Crystal, Space group, System, Functional, Remark, Result, experimental value
In5P2As2Sb, C2, -, MACE-MPA-0 (machine-learned potential), -, bulk elastic modulus 55 GPa, -
ordered Hg0.75Zn0.25S, Amm2, Imm2 site ordering, DFT (PBEsol), -, energy per atom referenced to the P-43m atomic arrangement 11.20 meV per atom, -
ZrTa6Nb2, P-3m1, -, PET-OMat-S (machine-learned potential), -, arithmetic mean of the Voigt and Reuss shear moduli 28.32 GPa; aggregate Young's modulus Y (VRH) 80.22 GPa; elastic modulus C11 195.3 GPa; elastic modulus C12 142.5 GPa; elastic modulus C13 141.6 GPa; elastic modulus C33 192.7 GPa, -
Zr2IrNi3Si4, P-4m2, -, MN15-L, -, mean density of states in a window of roughly ±0.2 eV centred on E_F 0.377 states/eV per atom, -
benzene chromium tricarbonyl (C9H6CrO3), P21/m, -, r2SCAN+D3(BJ), -, electron effective mass 2.72 m_e, -
MgZnSiAl2, I4mm, uniaxial strain ∥ [110]: +2%, DFT (PBEsol), -, reflectance at 589 nm 68.57 %; n(589 nm) 5.193; optical extinction coefficient at a wavelength of 589 nm 5.266; optical extinction coefficient at a wavelength of 193 nm 2.116, -
Li2ThBi2, P-3m1, at 1 GPa, HSE06 hybrid DFT, -, mean atomic volume 27.5 A^3/atom, -
C12H9NOS2, P21/c, at 2 GPa, HISS, -, electron effective mass 3.38 m_e, -
Ca2OsBiO6, R-3, -2% biaxial strain parallel to (0001), LMBJ, -, net spin moment 0.30 μB/atom, -
KSnAs, P63mc, +2% biaxial strain parallel to (10-10), r2SCAN meta-GGA, -, lattice parameter c 13.07 Å; density 3.951 g/cm^3; ⟨d_NN⟩ 2.927 Å; shortest bond length from Sn to its first coordination sphere 2.722 Å; maximum first-shell Sn–neighbour separation r_max 2.750 Å; perpendicular strain ε_⊥ along the (10-10) normal -1.063 %, "unstrained KSnAs (P63mc): a = 4.1, c = 12.824 Å (298 K, powder XRD)"
NbV7C8, P3m1, -, r2SCAN meta-GGA, -, mean atomic volume 10.3 A^3/atom, -
Fe2Pd3Ni3, Pm, -0.75% biaxial strain parallel to (001), PBEsol+DMFT, -, largest local d moment surviving at long times in the paramagnet 2.484 Bohr magnetons; maximum instantaneous local moment of a d shell 2.746 Bohr magnetons, -
Mg6CuGa2, P-62m, -, HSE06 hybrid DFT, -, mean atomic volume 19.3 A^3/atom, -
ordered MgGeP1.5As0.5, Pm, -, HSE06 hybrid DFT, -, mean atomic volume 22.9 A^3/atom, -
La6TiNbBi10, P-31m, -0.5% biaxial strain parallel to (0001), r2SCAN meta-GGA, -, mean atomic volume 29.9 A^3/atom, -
TlVBr6, F-43m, -, DFT (PBEsol), without LO-TO splitting, highest phonon wavenumber at q = 0 (without LO–TO splitting) 219 cm⁻¹, -
sodium selenate (Na2SeO4), Cmcm, uniaxial strain ∥ [010]: +1.5%, DFT (PBEsol), -, electron effective mass 0.55 m_e, -
NbCo4Al3, I4/mmm, -, SevenNet-l3i5 (machine-learned potential), -, E_form -0.52 eV/atom, -
Pb2Cd2SnSe5, R-3m, "ordering with R-3m symmetry, 25% of pairs unlike", DFT (PBEsol), doubtful: the gap is so narrow that the bands may be inverted, directionally averaged hole effective mass (harmonic mean) 0.353 m_e, -
InGa5BP7, R3m, -, DFT (PBEsol), -, E_form -0.24 eV/atom, -
ScTa4Fe5, P4/mmm, -, DFT (PBEsol), -, mean density of states in a window of roughly ±0.2 eV centred on E_F 0.733 states/eV per atom; DOS spin polarization near E_F 66.94 %; largest local spin magnetic moment μ_spin 1.112 Bohr magnetons; magneto-crystalline anisotropy energy per atom (positive values indicate an easy axis) 0.037 meV per atom; magnetocrystalline anisotropy energy density (positive for an easy axis) 0.419 MJ/m³; orbital magnetic moment of the most magnetic element 0.022 Bohr magnetons, -
FeRhPd2, P4/mmm, -, r2SCAN meta-GGA, -, net spin moment 1.25 μB/atom, -
Ge3Si2C, P3m1, +1% biaxial strain in the (10-10) plane, DFT (PBEsol), -, mean atomic volume 18.3 A^3/atom, -
Ag2HgBr2I2, P1, -, r2SCAN meta-GGA, -, electron effective mass 0.28 m_e, -